Calculated properties

We ran MS0 on ZrMoS4 (R3m, no. 160) and found that its calculated band gap is 0.00 eV.
When SrCdSi (P6_3/mmc, no. 194) is calculated with optPBE-vdW, the formation energy is -0.38 eV per atom.
We ran r²SCAN on SiO2 (C2221) (at 2 GPa) and found that its lattice constant a is 4.745 Å, its lattice constant b is 8.717 Å, its lattice constant c is 7.954 Å, its density is 2.426 g/cm³, its mean distance to the nearest neighbour is 1.605 Å and its shortest distance from O to its first shell of neighbours is 1.598 Å. Experimentally, SiO2 (C2221) has a = 5.034, b = 8.755, c = 8.212 Å (diffraction, on the paper's own axes). Experimentally, SiO2 (α-tridymite, C2221) at ambient pressure has a density of 2.26 g/cm³.
When NaScTe2 (R-3m) is calculated with OFR2, the formation energy is -1.30 eV per atom.
We ran SevenNet-0 (machine-learned potential) on TiTa2C2 (Immm, no. 71) and found that its lowest optical phonon at the zone centre (negative if imaginary) is 122.1 cm⁻¹.
We ran PET-OMat-S (machine-learned potential) on Ta2MoIr (P4/mmm) (on the lattice of Ta2MoCo) and found that its lowest optical phonon at the zone centre (negative if imaginary) is 109.5 cm⁻¹.
When InGeCrF6 (P3, no. 143) (ε_[11-20] = +0.75%, uniaxial) is calculated with r2SCAN+rVV10, the largest spin moment on one atom is 2.514 μB.
We ran HSE06 on Nb2C (P-3m1) (remark: doubtful) and found that its mean Fermi velocity is 3.600 10⁵ m/s.
We ran PBEsol on TaMoAsP (Imm2) (on the lattice of TaNbAsP) and found that its density of states within about 0.2 eV of the Fermi level is 0.404 states/eV per atom, its mean Fermi velocity is 4.575 10⁵ m/s and its resistivity times mean free path, ρλ (mean over directions) is 16.34 10⁻¹⁶ Ω m².
When L11 PdPt is calculated with vdW-DF-cx, the volume is 14.9 Å³ per atom.
We ran PBEsol on TaW2MoSi8 (Cmmm, no. 65) and found that its formation energy is -0.50 eV per atom.
We ran SevenNet-0+D3(BJ) (machine-learned potential) on ordered Al0.5Ga0.5P0.25As0.5Sb0.25 (P1, no. 1) and found that its longitudinal speed of sound in a polycrystal is 4.853 km/s, its transverse speed of sound in a polycrystal is 2.440 km/s and its elastic Debye temperature is 285.1 K.
When In2Bi (P6_3/mmc, no. 194) is calculated with HSE06 (remark: without LO-TO splitting), the highest zone-center phonon frequency is 99 cm⁻¹.
We ran MS2 on rhodium monoboride (RhB) (P-6m2, no. 187) and found that its volume is 10.2 Å³ per atom.
When Ba2AuAs (Fm-3m, no. 225) is calculated with M06, the calculated band gap is 1.41 eV.
We ran MACE-MPA-0 (machine-learned potential) on Y6BiO12 (R-3, no. 148) ((11-20) biaxial strain, ε = -1.5%) and found that its volume is 14.2 Å³ per atom.
We ran PBE0 on Rb2K2BeP2 (R-3m) and found that its volume is 34.4 Å³ per atom.
When Ru4Al3Ge (Pmmm, no. 47) is calculated with PBEsol, the density of states within about 0.2 eV of the Fermi level is 0.687 states/eV per atom, the shear modulus (Hill average) is 115.7 GPa, the Young's modulus (Hill average) is 296.7 GPa, the Poisson's ratio (Hill average) is 0.282, the longitudinal speed of sound in a polycrystal is 6.590 km/s and the transverse speed of sound in a polycrystal is 3.631 km/s.
When RbK2ScBr6 (R3, no. 146) is calculated with rev-vdW-DF2, the volume is 37.3 Å³ per atom.
We ran r²SCAN on AuMgBi (P3m1, no. 156) and found that its formation energy is -0.16 eV per atom.
We ran r²SCAN on ordered In0.5Ga0.5P0.25Sb0.75 (P3m1, no. 156) (ε_[0001] = +0.8%, uniaxial) and found that its energy relative to the unstrained cell is 0.611 meV/atom and its uniaxial stress, positive in tension is 0.821 GPa.
When AuCuSc2Te4 (I-42m) is calculated with PBEsol, the hole mass (harmonic mean over directions) is 0.821 m_e.
When indium(III) oxide (In2O3) (Pbcn, no. 60) ((001) biaxial strain, ε = +3%) is calculated with r²SCAN, the energy relative to the unstrained cell is 20.04 meV/atom and the mean in-plane stress, positive in tension is 8.380 GPa.
When Pt2PdGa (Fmmm, no. 69) is calculated with PBEsol, the formation energy is -0.48 eV per atom.
We ran PBEsol on ordered Mg0.75Zn0.25O (Pmm2, no. 25) ((001) biaxial strain, ε = +3%) and found that its energy relative to the unstrained cell is 9.957 meV/atom and its mean in-plane stress, positive in tension is 4.816 GPa.
We ran rVV10 on 3R-niobium disulfide ((0001) biaxial strain, ε = -0.5%) and found that its density of states within about 0.2 eV of the Fermi level is 0.972 states/eV per atom, its mean Fermi velocity is 2.106 10⁵ m/s, its energy relative to the unstrained cell is 0.659 meV/atom and its mean in-plane stress, positive in tension is -1.150 GPa.
We ran r²SCAN on ordered Cd0.5Hg0.5Se0.75Te0.25 (Pm, no. 6) and found that its lattice constant a is 7.233 Å, its lattice constant b is 4.434 Å, its lattice constant c is 7.652 Å, its density is 6.702 g/cm³, its mean distance to the nearest neighbour is 2.688 Å and its β of the conventional cell is 90.03 °.
We ran HSE06+D3(BJ) on zirconium disulfide (ZrS2) (P6_3mc, no. 186) and found that its calculated smallest direct gap is 2.246 eV.
We ran r2SCAN+SOC on Au (Fm-3m) (-3% uniaxial strain along [001]) and found that its resistivity times mean free path, ρλ (in the basal plane) is 8.401 10⁻¹⁶ Ω m² and its resistivity times mean free path, ρλ (along c) is 8.673 10⁻¹⁶ Ω m².
We ran r²SCAN on Ti3S (R-3c) (remark: without LO-TO splitting) and found that its highest zone-center phonon frequency is 493 cm⁻¹.
We ran r²SCAN on Hf2In2N (R-3m, no. 166) (pressurized to 4 GPa) and found that its volume is 18.1 Å³ per atom.
When D022 VPt3 (I4/mmm, no. 139) (ε_[110] = -0.75%, uniaxial) is calculated with r²SCAN, the volume is 14.7 Å³ per atom. Experiment gives unstrained VPt3 (I4/mmm) a volume of 14.58 Å³/atom (diffraction).